Cl4Cs2Pd (No. 123); r2SCAN; magnetic moment: 0.00 μB/atom
F3MnNa (No. 221); r²SCAN+U; volume: 14.2 Å³/atom [experiment: F3MnNa (Pnma): volume 12.76 Å³/atom (diffraction)]